Simulation summary

LaAlGe2, (001) film, about 7 Å thick (on the ordered crystal's own axes) by rMS-RPBEl => work function φ 3.36 eV
tetragonal LaAu2GaSn in No. 129, (100)-oriented surface, 9.1 Å thick film by r²SCAN => work function φ 4.10 eV
cubic NpP in No. 221 by MACE-MPA-0 (machine-learned potential) => atomic volume 19.3 Å^3/atom
tetragonal Ti3TaCo8 in No. 115, substitutional Zr on the Ti site (next to 12 Co, 2 Ta and 2 Ti), 1/6 substitution by GGA-PBEsol => a-axis length 4.672 Å, cell parameter along the c axis 6.610 Å, average bond length at the dopant site (16 nearest neighbors) 2.809 Å, relative variation of the volume per atom 1.517 %
BaAgSi, slab model of the (11-20) surface, ~11 Å thick, indexed on the ordered crystal's axes by r²SCAN => work function φ 3.18 eV
orthorhombic Ga7AsSb6 in No. 44, substitutional Sn on the Sb site (site 3 of 3), 1/12 substitution by r²SCAN => substitution energy 0.80 eV
Hf2CoNi6 in C2/m, (001) surface, 11.9 Å film by PET-OMat-S (machine-learned potential) => surface energy per unit area 2.18 J/m²
Ti4Ag3AuZn8 in I4/mmm by GGA-PBEsol => ΔEf -0.10 eV/atom
PdNi5 in P-6m2, (11-20) surface, 5.1 Å film by N12 => work function φ 4.31 eV
monoclinic ordered In0.5Al0.5I2 in No. 11, neutral In-site vacancy, 24-atom supercell, elemental reference states by HSE06 (remark: doubtful: it includes the strain energy of another functional's geometry) => ΔEf 1.27 eV
monoclinic In3NAsSb in No. 8, (010)-oriented surface, 8.2 Å thick film by MS-PBEl => electron affinity χ 4.09 eV
orthorhombic Mg4Zn4SeTe7 in No. 25 by PET-OMat-S (machine-learned potential) => ΔEf -0.69 eV/atom
LaYPS in R3m by GGA-PBEsol => D(E) averaged from about 0.4 eV below to about 0.4 eV above EF 0.321 states/eV per atom
rhombohedral CBiO3 in No. 166 by HISS => calculated electronic band gap 2.93 eV
Hf2TiSnZn2N2 in Amm2 by r²SCAN+rVV10 (remark: doubtful: it includes the strain energy of another functional's geometry) => ΔEf -0.56 eV/atom
trigonal Zr2Sn3S10 in No. 164, substitutional Al on the Sn site (site 2 of 2), 1/9 substitution by r²SCAN+D3(BJ) => calculated maximum gap around the Fermi energy 0.798 eV, calculated highest occupied to lowest unoccupied eigenvalue gap 0.000 eV
tetragonal NbRh in No. 123 by WC => D(E) averaged from about 0.2 eV below to about 0.2 eV above EF 0.825 states/eV per atom, average band velocity magnitude at EF 6.081 10⁵ m/s
tetragonal FeCo2Ni in No. 99, (110)-oriented surface, 7.0 Å thick film by HSE06 => D(E) averaged from about 0.2 eV below to about 0.2 eV above EF 0.359 states/eV per atom, spin polarisation in the vicinity of the Fermi level -44.05 %, largest atomic spin magnetic moment 3.335 μ_B
cubic MgTiIrAl in No. 216, substitutional Tl on the Al site, with 25% thallium by HSE06 => calculated maximum gap around the Fermi energy 1.366 eV, calculated highest occupied to lowest unoccupied eigenvalue gap 1.366 eV
rhombohedral Al6C3N2 in No. 166, substitutional Ir on the Al site (next to 1 N), 1/24 substitution by LDA (remark: doubtful) => total spin moment ms of the cell 0.252 μ_B, largest atomic spin magnetic moment 0.093 μ_B
BaYBi in I4/mmm, (100) surface, 9.8 Å film by LDA (remark: doubtful: it includes the strain energy of another functional's geometry) => surface energy per unit area 0.91 J/m²
InGa3N4 in P3m1 by HSE06 => calculated maximum gap around the Fermi energy 1.789 eV, calculated highest occupied to lowest unoccupied eigenvalue gap 1.789 eV [experimental value: In0.25Ga0.75N (alloy, wurtzite, P63mc): band gap = 2.71 eV (film, spectroscopic ellipsometry)]
tetragonal Rb4IrO4 in No. 87, (100)-oriented surface, 12.2 Å thick film by LDA (remark: not the ground state) => largest atomic spin magnetic moment 1.534 μ_B
tetragonal La2Ir3PdAl4 in No. 115, neutral Al self-interstitial, 40-atom supercell, elemental reference states by PET-MAD-S 1.6 (machine-learned potential) => ΔEf 1.90 eV
AuCu3In in Imma by HSE06 (remark: doubtful: it includes the strain energy of another functional's geometry) => ΔEf -0.09 eV/atom
orthorhombic Ti5ReMo2 in No. 25 by r²SCAN => speed of sound (shear waves, polycrystal) 2.506 km/s, ΘD (elastic) 332.2 K
Rh2O3(II)-type Al2O3, substitutional Ni on the Al site, 1/16 substitution by r²SCAN => calculated maximum gap around the Fermi energy 3.198 eV, calculated highest occupied to lowest unoccupied eigenvalue gap 0.811 eV [experimental value: undoped Al2O3 (phase not stated): band gap = 8.86 eV (perpendicular)]
Ta4Mo5 in I4/mmm, (110) surface, 20.3 Å film by GGA-PBEsol => surface energy per unit area 2.91 J/m²
Ti3Pt4Si4 in C2/m by AM05 => D(E) averaged from about 0.4 eV below to about 0.4 eV above EF 0.557 states/eV per atom
trigonal Ru7Rh2Ni in No. 156, substitutional Co on the Ru site (site 5 of 7), with 3.57% cobalt by r²SCAN => D(E) averaged from about 0.4 eV below to about 0.4 eV above EF 1.027 states/eV per atom
tetragonal Mg3TiNi4 in No. 123, (110)-oriented surface, 6.3 Å thick film by GGA-PBEsol => work function φ 4.15 eV
tetragonal MnCo5Al4 in No. 123, neutral C interstitial defect, 40-atom supercell, elemental reference states by r²SCAN+rVV10 (remark: doubtful: it includes the strain energy of another functional's geometry) => ΔEf 1.68 eV